Computed values

Formula, Space group, System, Functional, Remark, Highest phonon wavenumber at q = 0 (without LO–TO splitting) [1/cm], lab value
orthorhombic HfV2Se4, Imma, -, PBEsol, without LO-TO splitting, 242, -
tetragonal BaLaCa2Pt, P4/mmm, -, PET-OMat-S (machine-learned potential), without LO-TO splitting, 183, -
SiH3Br, Cmc21, at 2 GPa, LDA, without LO-TO splitting, 2214, -
cubic TaAuZn2, Fm-3m, -, MACE-MPA-0 (machine-learned potential), without LO-TO splitting, 169, -
rhombohedral ordered Ga0.75Al0.25N, R3m, "+1.6% strain along the [11-20] axis, no transverse cell relaxation", HSE06, without LO-TO splitting, 785, -
rhombohedral Al4C3, -, -, PBEsol, without LO-TO splitting, 857, "highest zone-centre phonon = 864 cm⁻¹ (the highest of six Raman-active modes, at room temperature, by Raman spectroscopy, on a powder)"
SiO2, C2221, -, PBEsol, without LO-TO splitting, 1234, "SiO2 (rutile (stishovite), P42/mnm): highest zone-centre phonon = 967 cm⁻¹ (Raman scattering)"
tetragonal AlGaSe5, I-4, at 1 GPa, r²SCAN, without LO-TO splitting, 387, -